DFT results

Crystal & Symmetry & Method & Formation energy [eV/atom] & measured \\
\hline
KCa2Au4 & I4/mmm & DFT (PBEsol) & -0.5 & - \\
rhombohedral Tl$_{3}$PbAl$_{7}$S$_{13}$ & R3c & DFT (r2SCAN) & -1.1 & - \\
monoclinic Mg$_{9}$Zn$_{2}$O$_{10}$(OH)F & P2/m & r2SCAN+rVV10 & -2.7 & - \\
orthorhombic MnCo$_{2}$Ir$_{5}$ & Amm2 & DFT (r2SCAN) & -0.1 & - \\
orthorhombic Sc$_{13}$Ge$_{16}$ & Cmcm & DFT (r2SCAN) & -0.8 & - \\
orthorhombic NiCu$_{3}$ & Cmmm & DFT (r2SCAN) & 0.1 & - \\
trigonal Ta$_{4}$C$_{3}$Sb$_{2}$ & P-3m1 & r2SCAN+rVV10 & -0.5 & - \\
monoclinic GeO$_{2}$ & C2/m & DFT (r2SCAN) & -1.7 & GeO2 (phase not stated): formation enthalpy = -131.7 kcal/mol (298 K) \\
MnO2 & Pbca & r2SCANh & -1.9 & MnO2 (β, P42/mnm): formation enthalpy = -520 kJ/mol (298.15 K) \\
orthorhombic Tl$_{2}$ZrO$_{3}$ & Cmcm & HSEsol & -1.9 & - \\
orthorhombic LiCa$_{2}$CeSeS$_{3}$ & Pnma & DFT (r2SCAN) & -2.2 & - \\
trigonal TlCu$_{3}$S$_{2}$ & P-3m1 & r2SCAN+rVV10 & -0.2 & TlCu3S2 (C2/m): formation enthalpy = -159 kJ/mol (298 K, EMF) \\
orthorhombic GdScS$_{3}$ & Pnma & DFT (r2SCAN) & -2.3 & - \\
KSnF3 & P-1 & r2SCAN+rVV10 & -2.7 & - \\
orthorhombic Rb$_{4}$Nb$_{19}$O$_{49}$ & Immm & DFT (r2SCAN) & -2.9 & - \\
monoclinic Na$_{4}$MgAl$_{2}$SnO$_{8}$ & C2 & DFT (r2SCAN) & -2.5 & - \\
tetragonal SmMgGe & P4/nmm & DFT (r2SCAN) & -0.7 & - \\
monoclinic Fe$_{2}$NiSb$_{2}$ & C2/m & DFT (r2SCAN) & 0.0 & - \\
rhombohedral ordered In$_{1.5}$Ga$_{0.5}$O$_{3}$ & R3 & DFT (r2SCAN) & -1.9 & - \\
monoclinic La$_{4}$Nd$_{2}$O$_{9}$ & C2/m & DFT (r2SCAN) & -3.6 & - \\
orthorhombic DyRuSi & Pnma & DFT (r2SCAN) & -0.9 & - \\
monoclinic Ti$_{5}$Si$_{3}$Te & P2$_{1}$/c & DFT (r2SCAN) & -0.8 & - \\
rhombohedral Y$_{2}$MgTe$_{4}$ & R-3m & r2SCAN+rVV10 & -1.4 & - \\
tetragonal Sr$_{24}$B$_{7}$N$_{23}$ & P4mm & DFT (r2SCAN) & -1.0 & - \\